DFT-PBEsol predicts that a neutral vacancy on the nickel sublattice in NiCoSi4 (space group P4/mmm) (24-site supercell) has a density of states within about 0.4 eV of the Fermi level of 0.247 states/eV per atom.

DFT-PBEsol gives a copper substitutional on chromium in Z phase (CrNbN) (-1.2% equibiaxial strain parallel to (001), Cu doping level 25%) a density of states within about 0.4 eV of the Fermi level of 0.475 states/eV per atom.

DFT-r2SCAN gives a neutral Cu-on-Sb antisite (4-fold site) in LaCuSb2 (space group P4/nmm) (32-atom cell) a density of states within about 0.4 eV of the Fermi level of 0.290 states/eV per atom.

DFT (LDA) gives TaMoSe2S2 (space group P-6m2) (remark: doubtful: the average over energy may be far from the value at the Fermi level itself, and can even change the other way) a density of states within about 0.4 eV of the Fermi level of 0.356 states/eV per atom.

DFT (LDA) gives Ti2ZrHfSi8 (space group Cm) a density of states within about 0.4 eV of the Fermi level of 0.279 states/eV per atom.

DFT-r2SCAN gives cubic perovskite NbSrO3 a density of states within about 0.4 eV of the Fermi level of 0.234 states/eV per atom.

r²SCAN+SOC predicts that aluminium has a density of states within about 0.4 eV of the Fermi level of 0.380 states/eV per atom.

DFT-r2SCAN gives orthorhombic PtSi (space group Pnma) a density of states within about 0.4 eV of the Fermi level of 0.223 states/eV per atom.

revTPSS predicts that hP12-WB2 (space group P63/mmc) has a density of states within about 0.4 eV of the Fermi level of 0.271 states/eV per atom.

DFT-r2SCAN gives a bismuth substitutional on germanium in Si2CGe (space group P3m1) (on 1 of 9 sublattice sites) a density of states within about 0.4 eV of the Fermi level of 0.208 states/eV per atom.

r²SCAN+D3(BJ) predicts that a neutral C interstitial in TiNbGe4 (space group Amm2) (30-atom cell) has a density of states within about 0.4 eV of the Fermi level of 0.463 states/eV per atom.

DFT-PBE predicts that cubic GaMn3 (space group Fm-3m) (remark: not the ground state) has a density of states within about 0.4 eV of the Fermi level of 1.207 states/eV per atom, a spin polarisation near the Fermi level of 1.71 % and a largest spin moment on one atom of 1.325 μB. Experiment gives GaMn3 (I4/mmm) an ordered moment of 2 μB (powder, for Mn, neutron diffraction).